Computed values

Crystal; Symmetry; Method; Atomic volume [Å³ per atom]; measured
NaNi2TeO6; R3; r2SCAN+rVV10; 11; -
Mg3Ag8Ga5; Cmmm; DFT-r2SCAN; 17; -
YPt₄Al₄; P6₃/mmc; DFT-r2SCAN; 17; -
tetragonal Ruddlesden-Popper Sr3Hf2O7; I4/mmm; DFT-HSE06; 15; -
LuIr₂; I4/mmm; DFT-PBE; 19; LuIr2 (Fd-3m): volume = 17.18 Å³/atom (diffraction)
Mn₄NiRh₂Pd; P4/mmm; DFT-r2SCAN; 14; -
RbTaF₆; P6₃/mmc; DFT-r2SCAN; 26; -
BaMnAgAs₂; I4̄m2; DFT-r2SCAN; 24; -
CsSO₃F; Cc; DFT-HSE06; 20; -
GeAsS; P3m1; r2SCAN+D4; 22; -
TiH; R3̄m; DFT-r2SCAN; 10; -
Rb₂NiP₂; Pnma; DFT-r2SCAN; 28; -